Within PBEsol, a (110) film of RuNiAl2 (about 10 Å thick, with Cu for the outermost Al) is found to have a total magnetic moment per atom of 0.0 Bohr magnetons per atom.

ordered Sn0.375Si0.625 (P-43m, no. 215) was studied in r²SCAN, where its theoretical electronic band gap equals 0.7 eV.

Within r²SCAN, Ti substituting for Cr in Cr (Im-3m) (12.5% Ti) is found to have a density of states N(E) averaged over approximately EF ± 0.4 eV of 0.630 states/eV per atom.

A sheet of AgP2BiSe6 (R-3) (3 layers) was studied in r2SCAN+D3(BJ) (remark: doubtful), where its ionization energy equals 5.8 eV.

A neutral Ge-on-Se antisite in a sheet of Ge2SSe (32-atom cell) was studied in PBE, where its theoretical width of the largest electronic gap close to EF equals 0.647 eV and its theoretical energy of the lowest unoccupied state relative to the highest occupied state equals 0.000 eV.

a Zn2BeS2Se(11-20) slab (P3m1, no. 156) (slab thickness = 7.5 Å) was studied in r²SCAN, where its ionization energy equals 6.2 eV.

A neutral v_As center in wurtzite AlAs (periodic cell with 36 atoms) was studied in LDA (remark: doubtful), where its net magnetic moment of the simulation cell (spin only) equals 0.248 μ_B and its maximum local spin moment equals 0.013 μ_B.

Within LDA, 1T-TaS2 (P-3m1) is found to have a density of states N(E) averaged over approximately EF ± 0.2 eV of 0.471 states/eV per atom and a Fermi-surface average of vF of 5.550 10⁵ m/s.

A neutral H_i center in gallium arsenide (GaAs) (periodic cell with 32 atoms) was studied in HSE06 (remark: doubtful: the k-mesh, or the interpolation on it, may be too coarse), where its net magnetic moment of the simulation cell (spin only) equals 0.247 μ_B and its maximum local spin moment equals 0.061 μ_B.

Within PBE, a neutral v_Nb center in NbSiC2 (P63mc, no. 186) (periodic cell with 32 atoms) is found to have a mean radial shift ⟨Δr⟩ of the defect's first neighbours (negative if inward) of 0.104 Å and a maximum host-atom displacement of 0.110 Å.

Within LDA, a neutral Te vacancy in SnSb2S2Te2 (R-3m) (28-atom cell) is found to have a density of states N(E) averaged over approximately EF ± 0.4 eV of 0.394 states/eV per atom.

Experiment gives undoped AlN (hexagonal, P63mc) a band gap of 6.28 eV (0 K). Within PBE0@PBE, a neutral N_i center in aluminum nitride (AlN) (periodic cell with 36 atoms) (remark: doubtful) is found to have a theoretical width of the largest electronic gap close to EF of 2.449 eV.

Within LDA, B2 MgAu (Pm-3m) is found to have a density of states N(E) averaged over approximately EF ± 0.4 eV of 0.281 states/eV per atom.

In experiments on CaAgAs (P-62m), the volume is 21.32 Å³/atom (diffraction). Within PBEsol, calcium silver arsenide (CaAgAs) (P-62m, no. 189) is found to have a mean atomic volume of 21 Å³ per atom.

A 2D sheet of Sn2TiS3Se3 (R3, no. 146) (1-layer slab) was studied in LDA (remark: doubtful), where its conduction band minimum below the vacuum level equals 6.2 eV.

Within PBEsol, the Zr-Ta-Nb-Ga compound ZrTaNbGa9 (Cm, no. 8) is found to have an average distance from Ta to its 12 nearest neighbors of 2.833 Å and an average distance from Nb to its 12 nearest neighbors of 2.832 Å.

A neutral v_Al center in luzonite Al0.25Ga0.75As (P-43m, no. 215) (64 atoms per supercell, pure elements as reference) was studied in r²SCAN (remark: doubtful), where its formation energy equals 4.2 eV.

Within PBE, a Li2GeO3(100) slab (Cmc21, no. 36) (slab thickness = 14.5 Å) is found to have a surface energy γ of 0.5 J m-2.

A Ga_In center in Au-In compound Au3In (Pmmn, no. 59) (25% Ga doping) was studied in revTPSS (remark: doubtful), where its density of states N(E) averaged over approximately EF ± 0.4 eV equals 0.321 states/eV per atom.

A thin (10-10)-oriented layer of palladium telluride (PdTe2) (thickness ≈ 11 Å) was studied in WC (remark: doubtful), where its density of states N(E) averaged over approximately EF ± 0.2 eV equals 0.331 states/eV per atom.

In experiments on bulk GeO2 (rutile, P42/mnm), the band gap is 4.6 eV. The (100) surface of rutile GeO2 (P42/mnm) (8.9 Å film) was studied in HSE06@PBE, where its theoretical electronic band gap equals 3.9 eV.

TiSiC2 (R3m, no. 160) was studied in HSE03, where its theoretical electronic band gap equals 1.9 eV.

As measured, ZnSnO3 (phase not stated) has a band gap of 3.5 eV (1e+20 carriers per cm³). Within PBE, the (100) surface of ZnSnO3 (C2/m) (6.3 Å film) is found to have a theoretical electronic band gap of 0.7 eV.

A 2D sheet of SnGeBi4Te8 (C2/m, no. 12) (1-layer slab) was studied in LDA, where its ionization energy equals 5.2 eV.